Computed values

| Compound | Space group | measured | Functional | Remark | Calculated energy band gap [eV] |
|---|---|---|---|---|---|
| CuNbO3 | P21/c | CuNbO3 (C2/m): band gap 2.0 eV | HSE | - | 1.8 |
| SrSnCl4 | I-4m2 | - | HSE | - | 2.7 |
| Cu3ZnW4O16 | P1 | - | r²SCAN | - | 1.1 |
| Pt2AgGa2 | P4/mbm | - | r²SCAN | - | 0.0 |
| LiInUCl6 | P-31c | - | HSE | - | 2.7 |
| CrNiRh2 | I4/mmm | - | r²SCAN | - | 0.0 |
| K3NpCl6 | P21/c | - | r²SCAN+rVV10 | - | 1.9 |
| LiBaZr2F11 | I4/m | - | HSE | - | 8.3 |
| LiIn2PaS6 | R3 | - | r²SCAN | - | 2.0 |
| MnNbTe5 | P21/m | - | HSE | - | 0.0 |
| NH4NaMnP2O7·3H2O | Cc | - | HSE | - | 5.3 |
| Ba2Pd3PtGa4 | P-4m2 | - | r²SCAN | - | 0.0 |
| MnSbS2 | R-3m | - | HSE | - | 0.0 |
| V6CoAl | Pm-3 | - | r²SCAN | - | 0.0 |
| NaLa2BiO6 | P21/c | - | HSE | - | 4.0 |
| CrV2Te6 | C2/m | - | HSE | - | 0.0 |
| La2ZnSnS5 | Cmc21 | - | HSE | - | 1.1 |
| Gd2Ge2O7 | P-1 | - | HSE | - | 5.3 |
| MgIrAl2 | Cmcm | - | r²SCAN | - | 0.0 |
| Tl3OCl | P63/mmc | - | HSE | - | 2.0 |
| Li4Dy3BiS8 | R-3m | - | r²SCAN | 4f levels left out | 2.4 |
| alpha-thorium(IV) silicate | - | - | HSE | - | 6.9 |
| C20H18F8I2N4O2 | P-1 | - | HSE | - | 4.7 |
| RaPb2As2 | R-3m | - | HSE | - | 0.2 |
| RbCdRuBr6 | C2 | - | HSE | - | 2.0 |
| MnGeO2 | P21 | - | r²SCAN+U+rVV10 | - | 1.7 |
| ScPd5Pt6 | Immm | - | r²SCAN | - | 0.0 |
| PuB2C | R-3m | band gap 0 eV (a metal, no gap) | r²SCAN | - | 0.0 |
| Ag3MgF6 | P21/c | - | HSE | - | 1.6 |
| SnSi23 | Pm-3n | - | HSE | - | 0.0 |
| Ge2Se3 | R-3m | Ge2Se3 (amorphous): optical gap 1.8 eV | HSE | - | 0.0 |
| Na2TiF6 (disodium hexafluorotitanate) | P321 | - | HSE | - | 7.2 |